When Si3C2Ge [P3m1] (at 10 GPa) is calculated with GGA-PBEsol, the lattice constant a is 2.988 Å, the unit-cell parameter c is 18.90 Å, the theoretical density is 4.112 g/cm3, the average nearest-neighbor distance ⟨d_NN⟩ is 2.003 Å, the min. Ge–1NN distance is 2.402 Å and the distance from Ge to its farthest first-shell neighbor is 2.988 Å.

When MoPt [P-6m2, #187] (-1% equibiaxial strain in (0001)) is calculated with GGA-PBEsol, the wavenumber of the lowest-lying optical phonon at the Brillouin zone centre (negative if imaginary) is 149.4 cm^-1.

We ran RPBE on LaScTiBiO6 [Pm] (at 2 GPa) (remark: doubtful) and found that its density of electronic states g(E) within roughly 0.2 eV on either side of the Fermi level is 0.043 states/eV per atom.

We ran r²SCAN on Sn2ZnO3 [C2/m] (+3% biaxial strain in the (001) plane, other dimensions held) and found that its average nearest-neighbor distance ⟨d_NN⟩ is 2.111 Å, its min. Sn–1NN distance is 2.184 Å and its distance from Sn to its farthest first-shell neighbor is 2.228 Å.

When InTe [R3m] is calculated with DFT-LDA (remark: without LO-TO splitting), the highest optical phonon frequency at Γ is 208 cm^-1.

When 2H-CuGaO2 [P6_3/mmc, #194] is calculated with DFT-LDA, the C33 is 524.8 GPa, the C44 is 20.47 GPa, the Poisson's ratio ν_H in the Hill approximation is 0.357, the longitudinal sound velocity v_l (polycrystalline) is 6.184 km/s, the transverse sound velocity v_t of the polycrystalline aggregate is 2.917 km/s and the Debye characteristic temperature from elastic data is 444.0 K.

We ran PBEsol0 on CsCu2I3 [Cmcm] and found that its calculated band gap is 3.75 eV.

When HfTi3Si8 [C222, #21] (+1% equibiaxial strain in (001)) is calculated with DFT-LDA, the density of electronic states g(E) within roughly 0.4 eV on either side of the Fermi level is 0.353 states/eV per atom.

We ran GGA-PBEsol on BaPb3 [R-3m] and found that its density of electronic states g(E) within roughly 0.4 eV on either side of the Fermi level is 0.508 states/eV per atom.

As measured, unstrained MgTe (β, wurtzite, P63mc) has a band gap of 3.49 eV (direct). We ran HSEsol on wurtzite MgTe (under biaxial strain of -3.6% in the (0001) plane, other dimensions fixed) and found that its calculated band gap is 3.40 eV.

We ran GGA-PBEsol on Cd6SSe5 [R3, #146] and found that its E_f is -0.58 eV atom⁻¹.

We ran PET-OMAD-S (machine-learned potential) on thortveitite-type Sc2Si2O7 and found that its wavenumber of the lowest-lying optical phonon at the Brillouin zone centre (negative if imaginary) is 133.9 cm^-1.

We ran GGA-PBE on Pb4Ti2Sb2O13 [Imm2] (-0.75% biaxial strain in the (100) plane) and found that its distance from Pb to its farthest first-shell neighbor is 2.901 Å and its perpendicular strain ε_⊥ along the (100) normal is 0.514 %.

When GaAlNP [Pmm2, #25] (+2% equibiaxial strain in (001)) is calculated with GGA-PBEsol (remark: doubtful), the density of electronic states g(E) within roughly 0.2 eV on either side of the Fermi level is 0.024 states/eV per atom.

Experiment gives CdS (F-43m) a highest zone-centre phonon of 246 cm⁻¹ (film, 4.1 nm, 100 K, in situ resonant Raman). We ran GGA-PBEsol on CdS [P6_3mc, #186] (keeping the CdSe lattice) (remark: without LO-TO splitting) and found that its highest optical phonon frequency at Γ is 245 cm^-1.

When rock salt ZrN (+2.25% [001] uniaxial strain, lateral dimensions fixed) is calculated with rev-vdW-DF2, the wavenumber of the lowest-lying optical phonon at the Brillouin zone centre (negative if imaginary) is 435.7 cm^-1.

In experiments on HfO2 (Fm-3m), the volume is 11.15 Å³/atom (diffraction). When fluorite HfO2 is calculated with MACE-MPA-0 (machine-learned potential), the volume is 10.9 Å³/atom.

When HfTiW2Si4 [Pmm2, #25] is calculated with AM05 (remark: doubtful: it includes the strain energy of another functional's geometry), the E_f is -0.34 eV atom⁻¹.

When Mg2HgS2Se [Cm, #8] (keeping the Cd2HgS2Se lattice) is calculated with DFT-LDA, the calculated band gap is 1.31 eV.

When Cd5S4Se [Imm2, #44] (+2.4% strain applied along the [001] axis) is calculated with GGA-PBE, the calculated band gap is 1.05 eV.

When ZrWO5 [I4mm, #107] is calculated with MACE-MPA-0 (machine-learned potential), the volume is 20.1 Å³/atom.

When Pb4S3Se [R-3m, #166] (-2.4% [0001] uniaxial strain, lateral dimensions fixed) is calculated with GGA-PBEsol, the calculated band gap is 0.00 eV.

When BaSrCrO4 [Pna21] is calculated with PBE+U, the magnetic moment is 0.29 Bohr magnetons per atom.

When BaSrHfTiO6 [P42/mmc] is calculated with GGA-PBEsol, the E_f is -3.31 eV atom⁻¹.